{"compound": "SnZnO2", "space_group": "Pm, No. 6", "method": "GGA-PBE", "shortest distance from O to its first shell of neighbours [Å]": 1.986, "longest distance from O to its first shell of neighbours [Å]": 2.239}
{"compound": "AlGa3N4", "space_group": "Pm, No. 6", "system": "uniaxially strained by +2.4% along [010], zero transverse strain", "method": "vdW-DF-C09", "mean electron mass [m_e]": 0.20}
{"compound": "ZnSiP2", "space_group": "Ama2", "method": "GGA-PBE", "energy relative to the I-42d order [meV/atom]": 66.76}
{"compound": "matlockite-type SrFBr", "method": "GGA-PBE", "computed band gap [eV]": 5.01}
{"compound": "Ga4N3P", "space_group": "P3m1, No. 156", "method": "GGA-PBEsol", "density of states within about 0.2 eV of the Fermi level [states/eV per atom]": 0.053}
{"compound": "Ir3TiO8", "space_group": "Cmmm, No. 65", "system": "uniaxial strain ∥ [001]: +2%", "method": "GGA-PBE", "volume [Å³/atom]": 10.9}
{"compound": "Mn2FePd9", "space_group": "P4/mmm", "system": "on the lattice of Mn2FeNi9", "method": "r2SCAN+rVV10", "computed band gap [eV]": 0.00}
{"compound": "LiHTa2O6", "space_group": "R3, No. 146", "method": "r²SCAN", "hole mass (harmonic mean over directions) [m_e]": 1.903}
{"compound": "AlB2-type yttrium diboride", "system": "(0001) in-plane biaxial strain of -2%", "method": "r²SCAN", "volume [Å³/atom]": 11.8, "observed": "unstrained YB2 (P6/mmm): volume 12.12 Å³/atom (diffraction)"}
{"compound": "Zn2MgSe3", "space_group": "P3m1, No. 156", "method": "rSCAN", "volume [Å³/atom]": 23.8}
{"compound": "TiVS4", "space_group": "P-3m1", "system": "-1.6% biaxial strain in the (0001) plane", "method": "DFT-LDA", "net moment [μB/atom]": 0.05}
{"compound": "Pb4S3Se", "space_group": "Cmmm", "system": "+3% biaxial strain in the (001) plane", "method": "GGA-PBE", "energy relative to the unstrained cell [meV/atom]": 14.09, "mean in-plane stress, positive in tension [GPa]": 2.591}